compound  symmetry  method  volume [Å³/atom]  observed
GeTi₆  R-3m  DFT-r2SCAN  17  -
BiVO4  Ama2  DFT-r2SCAN  18  BiVO4 (Pbcn): volume 13.51 Å³/atom (diffraction)
CSb₇  P2/m  r2SCAN+rVV10  28  -
MnReN2  R3m  DFT-r2SCAN  11  -
NaCaSb  Pnma  DFT-r2SCAN  32  -
Cu₃GaMn₆  P4/nmm  DFT-r2SCAN  13  -
ordered Sn₀.₅Si₀.₅O₂  Cmcm  r2SCAN+rVV10  12  -
CoPdGe2  P21/m  DFT-r2SCAN  15  -
Mg₃MnN₄Sc  P2₁/m  DFT-r2SCAN  12  -
AgSiTa₃  Cm  DFT-r2SCAN  17  -
Cu3InO6  R-3m  DFT-r2SCAN  10  -
ScFe4Be8  I4/mmm  DFT-r2SCAN  10  -
GaKMn₄Se₂  P4/mmm  DFT-r2SCAN  22  -
Mn₃NbRu₅  R3  DFT-r2SCAN  14  -
MoNSc₂  P4/nmm  DFT-r2SCAN  15  -
Ta₃WZr₂  R-3m  DFT-r2SCAN  20  -